First-principles data

formula  space group  system  functional  remark  result  observed
Ta$_{3}$W$_{5}$  Im$\bar{3}$m, #229  -  EAM (force field)  without LO-TO splitting  highest phonon wavenumber at q = 0 (without LO–TO splitting) 213 cm-1  -
SrRh$_{2}$SiAs  I4mm, #107  -  PET-OMAD-S (machine-learned potential)  -  G$_{H}$ 60.87 GPa; polycrystalline Young's modulus (Hill) 150.9 GPa; C$_{11}$ 195.3 GPa; C$_{12}$ 78.88 GPa; C$_{13}$ 64.42 GPa; C$_{33}$ 107.9 GPa  -
YB$_{2}$C$_{2}$  I4/mcm, #140  -  DFT-r2SCAN  -  C$_{33}$ 238.7 GPa; C$_{44}$ 80.13 GPa; Poisson's ratio ν$_{H}$ in the Hill approximation 0.228; longitudinal wave velocity of the polycrystalline aggregate 8.900 km s⁻¹; transverse elastic wave velocity in the polycrystal 5.280 km s⁻¹; Debye temperature from elastic constants 801.8 K  YB2C2 (P4/mbm): Debye temperature = 680 K (polycrystal, calorimetric, T^3 term of the heat capacity)
chalcostibite copper antimony disulfide  Pnma, #62  (100) plane strained biaxially by +1.2%  DFT-PBEsol  -  softest optical mode frequency at q = 0 (negative if unstable) 30.79 cm-1; orientation-averaged phonon thermal conductivity at 300 K 2.861 W/m-K; lattice thermal conductivity (κ$_{xx}$ + κ$_{yy}$ + κ$_{zz}$)/3 at 300 K with one isotope per element 2.870 W/m-K  unstrained CuSbS2 (Pnma): thermal conductivity = 1.5 W/(m K) (300 K)
Mg3ZnO4  Cmmm  +3.6% biaxial strain in the (001) plane  DFT-PBEsol  -  theoretical E$_{g}$ 2.79 eV  -
HfSe2  R-3m  at 2 GPa  HSE06+D3  -  theoretical minimum direct energy gap 2.137 eV  HfSe2 (1T, P-3m1) at ambient pressure: smallest direct gap = 2.02 eV (reflectivity)
Mg$_{3}$CdO$_{4}$  P3m1, #156  -  PBEsol+D3(BJ)  -  formation energy -2.24 eV/atom  -
YNi2Al  P4/mmm  -  DFT-HSE06  -  DOS near E$_{F}$ (about ±0.2 eV) 0.421 states/eV per atom; average Fermi velocity 6.079 10⁵ m/s  -